{"compound": "Mo2S3Se", "space_group": "C2/m", "method": "LDA", "atomic volume [Å3/atom]": 18}
{"compound": "zinc blende AlAs", "method": "PW91", "atomic volume [Å3/atom]": 23, "experiment": "volume = 22.67 Å³/atom (diffraction)"}
{"compound": "FeCoNi2", "space_group": "P4mm", "method": "MEAM (force field)", "atomic volume [Å3/atom]": 11}
{"compound": "GdScO3", "space_group": "Pnma", "method": "PBE", "atomic volume [Å3/atom]": 13, "experiment": "volume = 12.47 Å³/atom (diffraction)"}
{"compound": "Ru2CoAl3", "space_group": "Cmmm", "method": "SevenNet-0 (machine-learned potential)", "atomic volume [Å3/atom]": 13}
{"compound": "GaAlP2", "space_group": "P-4m2", "method": "PBEsol", "atomic volume [Å3/atom]": 20}
{"compound": "PdCoNi", "space_group": "P3m1", "method": "EAM (force field)", "atomic volume [Å3/atom]": 13}
{"compound": "KCoNiIn9", "space_group": "P-6m2", "method": "MACE-MPA-0 (machine-learned potential)", "atomic volume [Å3/atom]": 25}